Within r2SCAN+rVV10, GaGeSe [R-3m] is found to have a computed band gap of 0.64 eV.
Within DD-r2SCANH with spin-orbit coupling, ThHfBr2Cl6 [C2] is found to have a computed band gap of 4.18 eV.
AsBH2 [No. 198] (start: r²SCAN) was studied in GW (G0W0 from r2SCAN), where its computed band gap equals 4.80 eV.
When TlInS2 (layered, C2/c) is measured, the band gap is 2.28 eV (fundamental absorption edge). Within DFT (PBE), thallium indium disulfide (TlInS2) [No. 166] is found to have a computed band gap of 0.63 eV.